Calculations on the Na_Li defect in BiCl6Li (space group R-3) (substituted fraction x = 1/4) with DFT-PBEsol yield a lattice parameter a of 6.325 angstrom, a cell parameter along the c axis of 17.44 angstrom, an average distance from the dopant site to its 6 nearest neighbors of 2.789 angstrom and a ΔV/V (per-atom volumes) of 2.641 %. Calculations on GeMg2O6Ti (space group R3) with DFT (r2SCAN) yield a lattice parameter a of 5.008 angstrom and a cell parameter along the c axis of 13.77 angstrom. With DFT-PBEsol, we obtain for AuAgAl (space group R3m) a lattice parameter a of 2.976 angstrom, a cell parameter along the c axis of 19.39 angstrom, a ρ_calc of 11.11 g/cm³, an average nearest-neighbor distance ⟨dNN⟩ of 2.667 angstrom and a smallest interatomic separation of 2.651 angstrom. With DFT (r2SCAN), we obtain for the Ba_La defect in Ge3LaV (space group P63/mmc) (substituted fraction x = 1/6) a lattice parameter a of 6.291 angstrom, a cell parameter along the c axis of 5.696 angstrom, an average distance from the dopant site to its 12 nearest neighbors of 3.227 angstrom and a ΔV/V (per-atom volumes) of 1.248 %. Calculations on ordered TiVGe0.5Si3.5 (space group C2) with DFT-PBE yield a lattice parameter a of 8.496 angstrom, a b of 8.184 angstrom, a cell parameter along the c axis of 4.726 angstrom and a conventional unit-cell parameter β of 90.02 deg. Calculations on Pb substituting for Sc (site 1 of 2) in Y2Sc2AlN5 (space group Cm) (25% Pb) with DFT-PBE yield a lattice parameter a of 11.04 angstrom, a b of 3.402 angstrom, a cell parameter along the c axis of 8.174 angstrom, an average distance from the dopant site to its 6 nearest neighbors of 2.554 angstrom and a ΔV/V (per-atom volumes) of 6.215 %. With DFT-PBE, we obtain for the Bi_Zr defect (site 1 of 2) in a sheet of ordered ZrNCl0.5Br0.5 (substituted fraction x = 1/8) a lattice parameter a of 3.679 angstrom, a vertical distance between the top and bottom atoms of 6.511 angstrom, an average distance from the dopant site to its 4 nearest neighbors of 2.323 angstrom and a change in the in-plane area per atom of 1.746 %. With DFT-PBEsol, we obtain for Al9Cu2Ni2Ti2 (space group P3m1) a lattice parameter a of 4.100 angstrom and a cell parameter along the c axis of 15.75 angstrom. With DFT-PBE, we obtain for ordered BeSe0.75S0.25 (space group P-43m) a lattice parameter a of 5.105 angstrom. Calculations on the Ru_In defect (site 4 of 6) in AsIn3P2 (space group Cm) (Ru doping level: 8.33%) with DFT (r2SCAN) yield a lattice parameter a of 15.50 angstrom, a b of 4.211 angstrom, a cell parameter along the c axis of 9.928 angstrom, an average distance from the dopant site to its 4 nearest neighbors of 2.311 angstrom and a ΔV/V (per-atom volumes) of -2.497 %. With PBE+D3(BJ), we obtain for the As_Bi defect (site 1 of 3) in tsumoite (bismuth monotelluride) (substituted fraction x = 1/18) a lattice parameter a of 4.397 angstrom, a cell parameter along the c axis of 23.84 angstrom, an average distance from the dopant site to its 6 nearest neighbors of 2.988 angstrom and a ΔV/V (per-atom volumes) of -1.261 %. Calculations on B2 AlRu with DFT-PBE yield a lattice parameter a of 3.004 angstrom. Measurements on it find a = 2.992 Å (diffraction). Calculations on CuSbSr (space group P63/mmc) with DFT-PBEsol yield a lattice parameter a of 4.463 angstrom, a cell parameter along the c axis of 8.709 angstrom, a ρ_calc of 6.034 g/cm³, an average nearest-neighbor distance ⟨dNN⟩ of 2.842 angstrom and a smallest interatomic separation of 2.577 angstrom. Measurements on it find a = 4.52, c = 8.81 Å (single crystal, single-crystal X-ray photographs). With PBE+D3(BJ), we obtain for NbS8W3 (space group P-6m2) a lattice parameter a of 3.188 angstrom and a cell parameter along the c axis of 24.08 angstrom. Calculations on Bi2SbGaTe6 (space group Cm) with rev-vdW-DF2 yield a lattice parameter a of 20.50 angstrom, a b of 4.287 angstrom, a cell parameter along the c axis of 7.489 angstrom, a ρ_calc of 7.014 g/cm³, an average nearest-neighbor distance ⟨dNN⟩ of 2.960 angstrom and a conventional unit-cell parameter β of 98.36 deg. With DFT (r2SCAN), we obtain for ordered Sn0.5Ge0.5 (space group P63mc) a lattice parameter a of 4.318 angstrom, a cell parameter along the c axis of 7.120 angstrom, a ρ_calc of 5.528 g/cm³, an average nearest-neighbor distance ⟨dNN⟩ of 2.649 angstrom and a closest contact distance among atoms other than hydrogen of 2.649 angstrom. Calculations on the Fe_Co defect (next to 6 Co, 6 Ge and 1 Si) in ordered CoSi0.25Ge0.75 (space group R3) (biaxial ε∥ = -1% in (0001) ({111} in cubic indices), 12.5% Fe) with DFT-PBEsol yield a lattice parameter a of 6.351 angstrom, a cell parameter along the c axis of 7.892 angstrom, an average distance from the dopant site to its 13 nearest neighbors of 2.587 angstrom and a ΔV/V (per-atom volumes) of 0.132 %. Calculations on CdO3Zn2 (space group P21) with DFT (r2SCAN) yield a lattice parameter a of 3.326 angstrom, a b of 5.339 angstrom and a cell parameter along the c axis of 9.027 angstrom. Calculations on trigonal Cs3Sb2Br9 (space group P-3m1) with DFT-PBE yield a lattice parameter a of 8.141 angstrom, a cell parameter along the c axis of 9.947 angstrom, a ρ_calc of 3.960 g/cm³, an average nearest-neighbor distance ⟨dNN⟩ of 3.043 angstrom and an average distance d_avg from Sb to the 6 nearest atoms of 2.835 angstrom. As measured, Cs3Sb2Br9 (P-3m1) has a = 7.902, c = 9.712 Å (layered vacancy-ordered perovskite, 300 K, powder XRD). With DFT-PBE, we obtain for the B_C defect (site 5 of 5) in C5Si3Ta2 (space group P3m1) (B doping level: 5%) a lattice parameter a of 3.205 angstrom, a cell parameter along the c axis of 13.58 angstrom, an average distance from the dopant site to its 4 nearest neighbors of 2.096 angstrom and a ΔV/V (per-atom volumes) of 0.703 %. With DFT-PBE, we obtain for a sheet of Sc2Se2Te a lattice parameter a of 3.947 angstrom and a vertical distance between the top and bottom atoms of 6.469 angstrom. Calculations on Mo2W (space group Fmmm) with DFT-PBE yield a lattice parameter a of 3.168 angstrom, a b of 4.482 angstrom, a cell parameter along the c axis of 13.43 angstrom, a ρ_calc of 13.09 g/cm³, an average nearest-neighbor distance ⟨dNN⟩ of 2.738 angstrom and a smallest interatomic separation of 2.735 angstrom. With DFT-PBE, we obtain for As4Au3PtSr4 (space group P63/mmc) a lattice parameter a of 8.900 angstrom and a cell parameter along the c axis of 8.800 angstrom. With DFT-PBE, we obtain for a film, in (10-11) orientation, of dititanium monoxide (with a thickness of about 11 Å) a lattice parameter a of 2.979 angstrom, a b of 10.91 angstrom, an average nearest-neighbor distance ⟨dNN⟩ of 2.095 angstrom and a vertical distance between the top and bottom atoms of 9.434 angstrom. With DFT (r2SCAN), we obtain for the Nb_Ta defect in tantalum metal (space group Im-3m) (substituted fraction x = 1/32) a lattice parameter a of 3.308 angstrom, an average distance from the dopant site to its 8 nearest neighbors of 2.854 angstrom and a ΔV/V (per-atom volumes) of -0.024 %. With DFT (r2SCAN), we obtain for the Au_Cd defect in ordered Cd0.5Hg0.5S (space group P-4m2) (substituted fraction x = 1/8) a lattice parameter a of 4.172 angstrom, a cell parameter along the c axis of 5.875 angstrom, an average distance from the dopant site to its 4 nearest neighbors of 2.468 angstrom and a ΔV/V (per-atom volumes) of -0.897 %. With DFT (r2SCAN), we obtain for ordered Mg1.5Zn0.5In (space group Amm2) a lattice parameter a of 4.726 angstrom, a b of 3.280 angstrom, a cell parameter along the c axis of 5.595 angstrom, a ρ_calc of 4.695 g/cm³, an average nearest-neighbor distance ⟨dNN⟩ of 2.993 angstrom and an average distance d_avg from In to the 12 nearest atoms of 3.150 angstrom. With DFT (r2SCAN), we obtain for the Ti_Sn defect in ordered MgSn0.5Si0.5O3 (space group R3) (substituted fraction x = 1/4) a lattice parameter a of 5.001 angstrom, a cell parameter along the c axis of 13.62 angstrom, an average distance from the dopant site to its 6 nearest neighbors of 1.978 angstrom and a ΔV/V (per-atom volumes) of -1.198 %. With DFT-PBE, we obtain for the As_Se defect in BiCuOSe (space group P4/nmm) (substituted fraction x = 1/8) a lattice parameter a of 3.952 angstrom, a cell parameter along the c axis of 9.154 angstrom, an average distance from the dopant site to its 4 nearest neighbors of 2.460 angstrom and a ΔV/V (per-atom volumes) of 0.407 %. Calculations on ordered HfS0.5SeTe0.5 (space group P3m1) (biaxially strained by +1.2% in the ordered crystal's own (0001) plane) with PBE+D3(BJ) yield a lattice parameter a of 3.755 angstrom and a cell parameter along the c axis of 12.28 angstrom. Calculations on IrNiRuSi6 (space group Imm2) with DFT-PBEsol yield a lattice parameter a of 3.868 angstrom, a b of 5.684 angstrom, a cell parameter along the c axis of 11.73 angstrom, a ρ_calc of 6.701 g/cm³, an average nearest-neighbor distance ⟨dNN⟩ of 2.364 angstrom and a smallest interatomic separation of 2.341 angstrom. Calculations on the Hg_In defect (site 4 of 5) in AlIn5N6 (space group Cm) (substituted fraction x = 1/15) with DFT-PBEsol yield a lattice parameter a of 12.78 angstrom, a b of 3.442 angstrom, a cell parameter along the c axis of 8.249 angstrom, an average distance from the dopant site to its 4 nearest neighbors of 2.283 angstrom and a ΔV/V (per-atom volumes) of 0.450 %.